| Crystal | Space group | System | Functional | Result | measured |
|---|---|---|---|---|---|
| monoclinic Nb3BiO9 | Pc | - | HSE06 | static permittivity 40.6 | - |
| triclinic TlSbSeS(0 1 0) slab | P-1 | - | r2SCAN+rVV10 | surface energy 0.23 J/m2 | - |
| tetragonal MnLa2O4 | P4_2/ncm | - | r2SCAN+U | bulk modulus 126 GPa | - |
| rhombohedral LaTlO2 | R-3m | - | r2SCANh, of the electrons alone, at long wavelengths | birefringence 0.094; refractive index 2.365 | - |
| tetragonal CdBeGe2P4 | I-4 | - | r2SCAN | lattice thermal conductivity in its best direction at 300 K by the Boltzmann equation in r2SCAN 21.45 W/(m K) | - |
| cubic AlPtTa | F-43m | temperature: 300, mass of: Al, mass: 32.6 | Boltzmann equation in r2SCAN, with Al's mass set to 32.6 | mean lattice thermal conductivity at 300 K by the Boltzmann equation in r2SCAN, with one element's mass changed 45.37 W/(m K); lattice thermal conductivity in its best direction at 300 K by the Boltzmann equation in r2SCAN, with one element's mass changed 45.37 W/(m K); lattice thermal conductivity in its worst direction at 300 K by the Boltzmann equation in r2SCAN, with one element's mass changed 45.37 W/(m K); ratio of the best direction's lattice thermal conductivity to the worst's at 300 K by the Boltzmann equation in r2SCAN, with one element's mass changed 1.00; mean lattice thermal conductivity with one isotope of each element at 300 K by the Boltzmann equation in r2SCAN, with one element's mass changed 45.66 W/(m K); mean width of the phonons, as a share of their frequency, at 300 K by the Boltzmann equation in r2SCAN, with one element's mass changed 0.28 % | - |
| orthorhombic Os2O2Br5 | Cmmm | - | r2SCAN+rVV10 | density 6.26 g/cm³; cohesive energy 3.81 eV/atom; states at Fermi level 0.596 per eV per atom | - |
| Hf(CN2)2 | Pnnm | - | HSE06 | calculated least direct gap 3.52 eV | - |
| hexagonal Nb2TaBiS6 | P6_322 | - | HSE06 | volume 20.5 Å³/atom | - |
| CdZn3Te4 | P-43m | - | HSEsol, of the electrons alone, at long wavelengths | birefringence 0.000; refractive index 2.725 | - |
| monoclinic P2S3 | P2/c | temperature: 300 | r2SCAN+rVV10 | lattice thermal conductivity in r2SCAN with dispersion forces at 300 K in the best direction 8.1 W/(m K); mean lattice thermal conductivity with one isotope of each element at 300 K by the Boltzmann equation in r2SCAN 4.15 W/(m K); share of the heat-carrying phonons' scattering that is by four-phonon collisions at 300 K by the Boltzmann equation in r2SCAN 7.0 %; free path beyond which half of the heat is carried at 300 K by the Boltzmann equation in r2SCAN 14.5 nm; lattice thermal conductivity along a at 300 K by the Boltzmann equation in r2SCAN 8.15 W/(m K); lattice thermal conductivity along b at 300 K by the Boltzmann equation in r2SCAN 3.56 W/(m K) | - |
| orthorhombic V2O5 | Pmmn | - | HSE06 | calculated least direct gap 4.07 eV; density 3.12 g/cm³; energy above competing phases -34 meV/atom | smallest direct gap 2.3 eV (powder, diffuse reflectance), density 3.36 g/cm³ (shcherbinaite, synthetic) |
| tetragonal WSc2O6 | P4_2/mnm | - | r2SCAN | density 5.82 g/cm³; energy above competing phases 9 meV/atom; cohesive energy 6.87 eV/atom | - |
| chalcopyrite ZnSiP2(1 0 1) slab | I-42d | - | r2SCAN | surface energy 1.14 J/m2 | - |
| In2Se3 | Pc | - | r2SCAN | energy of formation -0.67 eV/atom | In2Se3 (hexagonal): formation enthalpy -326 kJ/mol |
| triclinic Ga2GeO5 | P-1 | - | r2SCAN | density 5.74 g/cm³; energy above competing phases 12 meV/atom; cohesive energy 4.94 eV/atom | Ga2GeO5 (Pnnm): density 4.98 g/cm³ |